Simulation summary

We ran HSE06+D3 on Zr2TiS3Se3 (Cm) and found that its calculated minimum direct band gap is 1.073 eV.

When the (100) facet of AsBaBiCaCd (Cmc2_1) (d_slab = 9.1 Å) is calculated with SG4, the calculated minimum direct band gap is 0.577 eV.

When the (110) facet of HfS3SeSn (Imm2) (d_slab = 10.4 Å) is calculated with DFT (PBEsol), the calculated minimum direct band gap is 0.914 eV.

When a free-standing 2D crystal of CaI4Sr (P2/m) (layer number N = 1) is calculated with rev-vdW-DF2, the calculated minimum direct band gap is 4.002 eV.

When the (110) surface of RbAuC2 (P4/mmm) (9.5 Å film) is calculated with HSE06 hybrid DFT, the calculated minimum direct band gap is 3.019 eV.

When the (11-20) surface of CsSrSbBr6 (P312) (3.8 Å film) is calculated with HSE06 hybrid DFT (remark: doubtful: the cells may differ in a second way, such as a distortion that only some of them made, so their differences needn't come from the stated change), the calculated minimum direct band gap is 3.038 eV.

When the (010) facet of Mg2SSe4Zn3 (Cm) (d_slab = 4.0 Å) is calculated with HSE06 hybrid DFT, the calculated minimum direct band gap is 3.780 eV.

We ran HSE12 on a free-standing 2D crystal of HfSe2 (hafnium(IV) selenide) (R-3m) (layer number N = 1) and found that its calculated minimum direct band gap is 2.545 eV. In experiments on bulk HfSe2 (1T, P-3m1), the smallest direct gap is 2.02 eV (reflectivity).

When the (100) facet of IO2PbSb (Cmcm) (d_slab = 11.5 Å) is calculated with HSE06 hybrid DFT, the calculated minimum direct band gap is 2.395 eV. In experiments on bulk IO2PbSb (alloy, I4/mmm), the band gap is 2.48 eV (UV/Vis diffuse reflectance).

When the (100) facet of AlAsIn2Sb2 (I-4m2) (d_slab = 6.6 Å) is calculated with HSE06 hybrid DFT, the calculated minimum direct band gap is 1.216 eV.

When CdMgO2 (Pmmn) is calculated with HSE06 hybrid DFT, the calculated minimum direct band gap is 3.218 eV.

We ran HSE06+D3 on a free-standing 2D crystal of Cl6HgPt (C2/m) (3-layer stack) and found that its calculated minimum direct band gap is 2.534 eV.

We ran HISS on a free-standing 2D crystal of PbSe2Sn (R3m) (layer number N = 1) and found that its calculated minimum direct band gap is 1.636 eV.

When Cl4HgK2 (C2/m) is calculated with DFT-LDA, the calculated minimum direct band gap is 2.624 eV.

When the (001) surface of AlSiP3 (Pnma) (9.1 Å film) is calculated with DFT (PBEsol), the calculated minimum direct band gap is 0.494 eV.

We ran PBEsol+D3(BJ) on the (100) facet of AgCl (silver monochloride) (P4_2/mnm) (d_slab = 7.1 Å) and found that its calculated minimum direct band gap is 1.479 eV. Measurements on bulk AgCl (phase not stated) find a smallest direct gap of 5.46 eV (4.2 K, exciton peak plus binding energy, optical absorption).

We ran AM05 on the (001) surface of GeTe2 (C2/c) (11.5 Å film) and found that its calculated minimum direct band gap is 0.648 eV.

We ran HSE06 hybrid DFT on the (001) surface of SrTeO4 (C2/c) (8.2 Å film) and found that its calculated minimum direct band gap is 2.993 eV.

When the (100) surface of Cu2InGaSe2Te2 (C2) (11.8 Å film) is calculated with HISS+SOC, the calculated minimum direct band gap is 1.974 eV.

When the (010) surface of Cd2Hg2STe3 (Cm) (11.2 Å film) is calculated with r2SCAN meta-GGA, the calculated minimum direct band gap is 0.986 eV.

When the (100) surface of CdZn2SSe2 (I-4m2) (6.0 Å film) is calculated with HSE06 hybrid DFT, the calculated minimum direct band gap is 2.563 eV.

When the (010) surface of LaY3S6 (P21/m) (7.9 Å film) is calculated with HSE06 hybrid DFT, the calculated minimum direct band gap is 2.953 eV.

When Sr4CaTe5 (I4/mmm) is calculated with N12, the calculated minimum direct band gap is 1.692 eV.

We ran r2SCAN meta-GGA on the (001) facet of AlGa2InS6 (C2/c) (d_slab = 6.2 Å) and found that its calculated minimum direct band gap is 2.507 eV.